Au$_5$Cs$_2$ [No. 194] was studied in r2SCAN, where its energy of formation equals -0.23 eV/atom.
NeFe$_2$F$_6$ [No. 225] was studied in r²SCAN+U fit to orders, where its magnon bandwidth by the fit to orders equals 66 meV, its Curie-Weiss temperature by the fit to orders equals -702 K and its magnon speed by the fit to orders equals 22.2 km/s.
LaTiOsO6 [P312] was studied in r2SCAN, where its net moment equals 0.00 μB/atom.
Within HSE06, kesterite-type copper manganese tin selenide is found to have a calculated band gap of 0.95 eV. As measured, it has a band gap of 0.88 eV (kesterite, direct).
Within r2SCAN, Li2GeTeO6 [R3] is found to have a bulk modulus of 164 GPa.
AlZrNi$_2$ [No. 194] was studied in r2SCAN, where its volume equals 14.5 Å³/atom.
MoK$_2$Cl$_4$ [No. 123] was studied in r²SCAN+rVV10, where its energy of formation equals -1.79 eV/atom.
Within r2SCAN, MgTlLiTe$_2$ [No. 119] is found to have a net moment of 0.00 μB/atom.
perovskite GaLuO$_3$ [No. 62] was studied in PBE, where its density equals 8.78 g/cm³, its energy above competing phases equals 55 meV/atom and its cohesive energy equals 5.87 eV/atom. As measured, GaLuO3 (phase not stated) has a density of 8.8 g/cm³.
Within r2SCAN, LaRhO$_3$ (lanthanum rhodium oxide) [No. 62] (gap: HSE06, wavelength: 589, thickness: 500) is found to have a calculated Kane energy of the transition across the least direct gap of 0.00 eV.
BaMg5Sb4 [Pmmn] was studied in HSE06, where its calculated band gap equals 1.04 eV.
Within r²SCAN+rVV10, ReLi$_2$I$_6$ [No. 189] is found to have a largest atomic moment of 1.98 μB and a magnetisation of 0.12 T.
Bi2TeSe2 [P3m1] was studied in HSE06, where its calculated band gap equals 0.93 eV. When Bi2TeSe2 (alloy, R-3m) is measured, the band gap is 0.25 eV (ARPES at 10-80 K).
double perovskite barium indium tantalate was studied in r²SCAN+U ΔSCF, scaled to measurement, where its estimated energy of Eu²⁺'s lowest 4f-5d absorption equals 3.31 eV.
ZnIn2S4 [Imma] was studied in HSE06, where its calculated band gap equals 1.75 eV. Experimentally, ZnIn2S4 (hexagonal, P63mc) has a band gap of 2.5 eV (powder, 300 K, UV-Vis diffuse reflectance).
UBa$_3$Sb$_3$ [No. 161] was studied in PBE, where its calculated band gap equals 0.00 eV.